1. GaCuAsCl (R3m): LDA average volume per atom 17.2 Å³/atom
2. D03 W3Ta: PW91 average volume per atom 16.6 Å³/atom
3. Co4Nb2TaTi (Amm2): PET-MAD-S 1.6 (machine-learned potential) average volume per atom 13.6 Å³/atom
4. ordered W0.25Mo0.75N (P-6m2): MS2 average volume per atom 10.0 Å³/atom
5. Co2PdNi (Cmmm): PBE average volume per atom 12.2 Å³/atom
6. Co5Ir5Ru2 (P3m1), (0001) plane strained biaxially by -0.75%: PET-OMat-S (machine-learned potential) average volume per atom 12.9 Å³/atom
7. Ni2Pd (P63/mmc), P = 5 GPa: MEAM (force field) average volume per atom 12.4 Å³/atom
8. cubic perovskite GeTiO3: r2SCAN average volume per atom 11.5 Å³/atom
9. MgCdS2 (P3m1), -0.5% uniaxial strain along [1-100]: PET-OMat-S (machine-learned potential) average volume per atom 24.6 Å³/atom
10. HfAl2PbO6 (P4/mmm): PBEsol average volume per atom 10.1 Å³/atom
11. Cd3Se2Te (Imm2): Stillinger-Weber (force field) average volume per atom 29.7 Å³/atom
12. rock-salt SnTe (Fm-3m), +2.25% biaxial strain in the (0001) plane: PET-OMat-S (machine-learned potential) average volume per atom 33.3 Å³/atom [measured: unstrained SnTe (Fm-3m): volume 31.45 Å³/atom (diffraction)]
13. HgCuAgI4 (P222): SevenNet-l3i5 (machine-learned potential) average volume per atom 37.8 Å³/atom
14. SnO2 (P3221): r2SCAN average volume per atom 16.7 Å³/atom [measured: SnO2 (P42/mnm): volume 11.92 Å³/atom (diffraction)]
15. ordered AlP0.875As0.125 (Cm): PET-OMAD-S (machine-learned potential) average volume per atom 21.3 Å³/atom
16. LaCrSi2O7 (Cmme): PBE+U average volume per atom 11.7 Å³/atom
17. In2TeS (R-3m): PBE average volume per atom 26.9 Å³/atom
18. ZnHgSSe (P3m1): LDA average volume per atom 23.2 Å³/atom
19. orthorhombic ZnGeN2 (Pna21), uniaxial strain ∥ [010]: +1.5%: CHGNet 0.3.0 (machine-learned potential) average volume per atom 11.7 Å³/atom [measured: unstrained ZnGeN2 (Pna21): volume 11.40 Å³/atom (diffraction)]
20. CuSeS (Pca21), (001) plane strained biaxially by +3%: WC average volume per atom 17.7 Å³/atom
21. A15 Cr3Ge: PBEsol average volume per atom 11.6 Å³/atom
22. AlGa3Sc4N8 (P-4): PBE average volume per atom 13.0 Å³/atom
23. HfZrO4 (P21/m), +0.8% biaxial strain in the (001) plane: PET-OMat-S+D3(BJ) (machine-learned potential) average volume per atom 11.3 Å³/atom
24. FeS (P4/nmm): LDA average volume per atom 15.0 Å³/atom [measured: volume 17.03 Å³/atom (298 K, diffraction)]